Computed values

vdW-DF3-opt2 gives CoZr₂Si₂ (001) (C2/m) (8.2 Å film) (remark: doubtful: it includes the strain energy of another functional's geometry) a surface energy per unit area of 2.2 J/m².
PET-OMat-S+D3(BJ) (machine-learned potential) predicts that an isolated sheet of CaHI (P4/nmm) (1 layer) has a cleavage energy of 0.3 J/m².
SOGGA gives WMnFeAl (F-43m) a mean density of states in a window of roughly ±0.2 eV centred on E_F of 0.248 states/eV per atom and an average v_F of 2.197 10⁵ m/s.
hybrid DFT (HSE06) gives an Au substitutional on Pt (AuPt) in Pt₄SrGe₁₂ (Im3̄) (12.5% Au) a mean density of states in a window of roughly ±0.4 eV centred on E_F of 0.403 states/eV per atom.
TM gives NiSr₂SbO₆ (Fm3̄m) an E_form of -2.1 eV per atom.
DFT (PBEsol) gives CoNi (P-6m2) a mean density of states in a window of roughly ±0.4 eV centred on E_F of 1.127 states/eV per atom, a spin polarization ratio near the Fermi energy of -68.37 %, a largest local magnetic moment (spin contribution) of 1.644 Bohr magnetons, a magnetocrystalline anisotropy K per atom (K > 0 for an easy axis) of 0.082 meV/atom, a magnetocrystalline anisotropy constant K (K > 0 for an easy axis) of 1.273 MJ/m³ and a local orbital moment on the most magnetic species of 0.063 Bohr magnetons. In the lab, Co0.5Ni0.5 (alloy, Fm-3m) shows a magnetic anisotropy constant of -0.0108 MJ/m³ (293 K, K1; composition in %). In the lab, CoNi (alloy, Fm-3m) shows an ordered moment of 1.8 μB (for Co, neutron diffuse scattering).
hybrid DFT (HSE06) gives a neutral In vacancy defect (VIn) in AlInTiHf (P4mm) (32-atom cell, from the pure elements) (remark: doubtful: it includes the strain energy of another functional's geometry) an E_f of 2.4 eV.
hybrid DFT (HSE06) predicts that a neutral C vacancy (site 3 of 3) in Sn3Si4C3 (P1) (30-atom cell) has a mean density of states in a window of roughly ±0.4 eV centred on E_F of 0.210 states/eV per atom.
optB88-vdW predicts that a neutral Si vacancy defect (VSi) (5-fold site) in Al₄Ba₂Si₃Ge (P4̄m2) (30-atom cell) has a mean density of states in a window of roughly ±0.4 eV centred on E_F of 0.368 states/eV per atom.
BEEF-vdW predicts that Ni₄PtFe₄Mn (110) (P4mm) (7.2 Å film) has a magnetic moment of 1.8 μB/atom.
DFT (r2SCAN) gives PdIrRu (P3m1) an atomic volume of 14 Å³ per atom.
r²SCAN+rVV10 gives a Ge substitutional on N (GeN) in wurtzite AlN (1 in 24) (remark: doubtful: it includes the strain energy of another functional's geometry) a ΔE_sub of 9.2 eV.
DFT (PBEsol) gives L10 VIr (P4/mmm) a mean density of states in a window of roughly ±0.2 eV centred on E_F of 1.072 states/eV per atom and an average v_F of 4.515 10⁵ m/s.
PBEsol+DMFT gives Ga₆Ni₄Ca (P6̄m2) a largest long-lived d-shell local moment in the paramagnetic state of 0.049 Bohr magnetons, a largest equal-time local magnetic moment of any d shell of 0.977 Bohr magnetons and an effective mass enhancement of 1.181.
DFT (PBEsol) gives MgZn2-type Cd₂Ca (101̄0) (15.4 Å film) a surface energy per unit area of 0.8 J/m².
hybrid DFT (HSE06) gives CaCO₃ (001) (P1̄) (6.2 Å film) a surface energy per unit area of 0.4 J/m². In experiments on CaCO3 (R-3c), the surface energy is 0.23 J/m² (experimental).